With rMS-RPBEl, we obtain for LaCoNiAs₂ (space group I4̄m2, tetragonal) (-2% [001] uniaxial strain) (remark: doubtful: it relaxed to a cell whose proportions differ from the given one's by over 8%) a net magnetic moment μ of 0.3 μB/atom.
With DFT-LDA, we obtain for Mo6GaGe (space group Pm-3) a theoretical band gap of 0.0 eV.
Calculations on FeCo₂AlC (space group P4/mmm, tetragonal) ((100) plane strained biaxially by -2%) with PBEsol+DMFT yield a largest long-lived d-shell local moment in the paramagnetic state of 0.551 Bohr magnetons, a maximum instantaneous local moment of a d shell of 1.786 Bohr magnetons and a mass enhancement m*/m of 1.787.
Measurements on Fe (Im-3m) find a volume of 11.84 Å³/atom (diffraction). Calculations on A15 Fe (space group Pm-3n) with PET-OMat-S (machine-learned potential) yield a V/N of 12 A^3/atom.
With DFT (r2SCAN), we obtain for VWN₂ (space group P6̄2m, hexagonal) a V/N of 9 A^3/atom.
Calculations on Pb₃MgSe₄ (space group P4/mmm, tetragonal) with GFN1-xTB (tight binding) yield a V/N of 25 A^3/atom.
Calculations on KLuRuH₆ (space group F4̄3m, cubic) with DFT (PBEsol) (remark: doubtful) yield a hole eff. mass (directional harmonic avg.) of 6.577 m_0.
With MACE-MPA-0+D3(BJ) (machine-learned potential), we obtain for AlPSSe₃ (space group P1, triclinic) (remark: without LO-TO splitting) a top zone-centre optical mode of 458 cm⁻¹.
Calculations on CuInAl3GaSe8 (space group R3m) with DFT (r2SCAN) yield a density of 5.185 g/cm3, an average nearest-neighbour interatomic distance of 2.515 Å, a unit-cell parameter a of 7.575 Å, a c-axis length of 18.58 Å and an average of the 4 shortest interatomic distances from the Se site of 2.562 Å.
Calculations on V₂WC₂ (space group R3m, rhombohedral) with PET-OMat-S (machine-learned potential) yield a lowest q = 0 optical phonon frequency ν_opt (minus sign if imaginary) of 114.2 cm⁻¹.
Calculations on dolomite CaMgC₂O₆ (+1.5% [0001] uniaxial strain) with DD-RSH-CAM yield a theoretical band gap of 10.1 eV.
Calculations on cesium strontium iodide (space group Cmcm, orthorhombic) with PET-OMat-S (machine-learned potential) (remark: without LO-TO splitting) yield a top zone-centre optical mode of 122 cm⁻¹.